Simulation summary

r2SCAN+D3(BJ)-ATM predicts that an ultrathin sheet of InSe$_3$ (P1) (1L) (remark: doubtful) has an EA of 4.08 eV.
PBEsol+D3(BJ) predicts that CuPt-ordered Ga2PAs (R3m) has a computed largest spacing between adjacent energy levels near the Fermi level of 1.063 eV and a computed highest occupied to lowest unoccupied eigenvalue gap of 1.063 eV. When Ga2PAs (alloy, F-43m) is measured, the band gap is 2.0 eV (300 K).
TM gives Pd$_2$AsSe (001) (P2$_1$/c) (14.2 Å thick film) a DOS within ~0.2 eV of E$_F$ of 0.502 states/eV per atom.
r2SCAN meta-GGA gives AlNiRuTi (F-43m) a lattice constant a of 5.959 Å.
r2SCAN+SOC predicts that Zr substituting for Ca in Ca2Pd4Ge3Si (C222) (1 in 6) has a DOS within ~0.4 eV of E$_F$ of 0.435 states/eV per atom.
PET-OMat-S (machine-learned potential) gives AgPt$_8$Pd$_2$ (C2/m) a bulk modulus B$_0$ of 214 GPa.
OFR2 predicts that the Ge$_{\mathrm{Al}}$ defect in Al$_3$Fe$_2$Si (Fd-3m) (site fraction 1/12) has a substitution energy of 0.92 eV.
HSE06 hybrid DFT gives Ga5AlP3As3 (P3m1) a computed largest spacing between adjacent energy levels near the Fermi level of 1.745 eV and a computed highest occupied to lowest unoccupied eigenvalue gap of 1.745 eV.
SG4 predicts that the Mg$_{\mathrm{Ca}}$ defect (13-fold site) in In$_2$Ca$_4$O (I4$_1$/amd) (site fraction 1/16) (remark: doubtful: it includes the strain energy of another functional's geometry) has a substitution energy of 0.65 eV.
r2SCAN+SOC predicts that Al$_2$InN$_2$As (Cm) has a DOS within ~0.4 eV of E$_F$ of 0.048 states/eV per atom.
DFT (PBEsol) predicts that the In$_{\mathrm{Hg}}$ defect in HgAg$_2$SiS$_4$ (Pmn2$_1$) (site fraction 1/4) has a computed largest spacing between adjacent energy levels near the Fermi level of 0.417 eV and a computed highest occupied to lowest unoccupied eigenvalue gap of 0.000 eV.
DFT (PBEsol) gives Cu$_4$MnS$_5$ (I-4) a lattice constant a of 8.088 Å, a lattice parameter c of 5.121 Å, a theoretical density of 4.653 g/cm3, a mean distance to the closest neighbouring atom of 2.167 Å and a closest atom–atom distance of 2.124 Å.